Computed values

Zn₅MgO₆ (space group Cm), neutral vacancy on the Zn sublattice (site 5 of 5), 36-atom cell
functional: DFT (PBEsol)
remark: doubtful: the moment doesn't fit the electron count, so bands are partly filled on this k-mesh
net magnetic moment of the simulation cell (spin only): 1.845 Bohr magnetons
maximum local spin moment: 0.232 Bohr magnetons

2H-CuInO2 (space group P63/mmc), (11-20) surface, 6.6 Å film
functional: DFT-LDA
electron affinity (EA): 4.6 eV

(100) CoVSi surface (space group Pnma), 5.9 Å film
functional: RPBE
remark: doubtful: it includes the strain energy of another functional's geometry
surface energy γ: 3.1 J/m²

NbK₆SbSe₈ (space group R3)
functional: r2SCAN meta-GGA
V/N: 33 Å³/atom

demicheleite-(Cl) (BiSCl) (space group Pnma), Sb substituting for S, 1 in 8
functional: PBE+D3
remark: doubtful: it includes the strain energy of another functional's geometry
ΔE_sub: 2.0 eV

ZrTiO4 (space group Pmc21), Cl substituting for O (next to 2 Zr), 1 in 16
functional: LDA+U
remark: doubtful
computed largest energy gap near the Fermi level: 2.617 eV
experiment: undoped ZrTiO4 (alloy, Pbcn): band gap = 3.65 eV (diffuse reflectance at room temperature)

Ta2NbWAl12 (space group Pmmm)
functional: DFT-LDA
N(E) within ~0.4 eV of E_F: 0.243 states/eV per atom

cubic ZIS (space group Fd3̄m)
functional: r2SCAN meta-GGA
cell length a: 10.64 angstrom
density: 4.666 g cm⁻³
average distance from each atom to its closest neighbor: 2.447 angstrom
average distance d_avg from Zn to the 4 nearest atoms: 2.378 angstrom
experiment: a = 10.59 Å (spinel, prepared at 40 kbar and 670 K, quenched), density = 4.74 g/cm³ (spinel, prepared at 40 kbar and 670 K, quenched)

(112̄0) In₂PSb surface (space group R3m), 8.8 Å film
functional: RPBE
IP: 4.6 eV

(100) t-hafnia surface, 3.6 Å film
functional: DFT (PBEsol)
IP: 6.2 eV

SnPbSeS (space group C2)
functional: HSE06 hybrid DFT
remark: doubtful: it includes the strain energy of another functional's geometry
formation energy referenced to the Pmm2 phases of PbSnS₂ and PbSnSe₂: 4.441 meV per atom

LaCeTe₆ (space group Amm2), ultrathin sheet, 1 layer
functional: DFT-LDA
remark: doubtful
N(E) within ~0.2 eV of E_F: 0.782 states/eV per atom
spin polarisation in the vicinity of the Fermi level: 58.85 %

IrCo4 (space group C2/m)
functional: SevenNet-l3i5 (machine-learned potential)
bulk modulus B: 204 GPa

AlGaMgO₄ (space group Imma), neutral vacancy on the O sublattice (next to 1 Al, 2 Ga and 1 Mg), 28-atom cell, from the pure elements
functional: DFT (PBEsol)
E_f: 5.7 eV

(110) beta-cobalt surface, 7.4 Å film
functional: DFT-LDA
N(E) within ~0.2 eV of E_F: 1.030 states/eV per atom
spin polarisation in the vicinity of the Fermi level: -72.67 %
maximum local spin moment: 1.818 Bohr magnetons

(112̄0) GaIn₂Te₂Se surface (space group P3m1), 4.2 Å film
functional: DFT (PBEsol)
N(E) within ~0.2 eV of E_F: 0.299 states/eV per atom